compound, space group, case, experimental value, functional, remark, result
NbCoNiAl, #216, -1% biaxial strain in the (001) plane, -, revTPSS, -, "density of states within about 0.2 eV of the Fermi level 0.797 states/eV per atom; mean Fermi velocity 2.487 10⁵ m/s; spin polarisation near the Fermi level -48.09 %; largest spin moment on one atom 0.868 μB; energy relative to the unstrained cell 0.519 meV/atom; mean in-plane stress, positive in tension -0.573 GPa"
Y4AgAl3, #25, -, -, LAK, -, density of states within about 0.2 eV of the Fermi level 0.823 states/eV per atom
WC, P63/mmc, -, WC (P-6m2): volume = 10.32 Å³/atom (diffraction), BLYP, -, volume 11 Å³ per atom
Ag2TaPO6, #12, -, -, PBEsol, -, mean electron mass 0.56 electron masses
Ca2V3O8, #12, -, -, HISS, -, calculated band gap 3.7 eV
CuPtNi2Al2, #38, +0.8% uniaxial strain along [001], -, LDA, -, density of states within about 0.2 eV of the Fermi level 0.441 states/eV per atom
CsCl-type VRu, -, at 12 GPa, -, SCAN, -, density of states within about 0.2 eV of the Fermi level 1.412 states/eV per atom; mean Fermi velocity 3.532 10⁵ m/s
Ti5Rh4Al, #123, -, -, r2SCAN, -, energy of formation -0.7 eV per atom
MgPb4SSe4, #87, -, -, SG4, -, mean electron mass 0.19 electron masses
CrAs2, Cmc21, -, -, PET-OMat-S (machine-learned potential), without LO-TO splitting, top optical phonon 288 cm⁻¹
ordered ZnSe0.25Te0.5S0.25, #8, +0.8% uniaxial strain along [001], -, optB88-vdW, -, "hole mass (harmonic mean over directions) 0.257 m_e; energy relative to the unstrained cell 0.316 meV/atom; uniaxial stress, positive in tension 0.508 GPa"
In7N3Sb2As2, #1, -, -, PBEsol, -, volume 23 Å³ per atom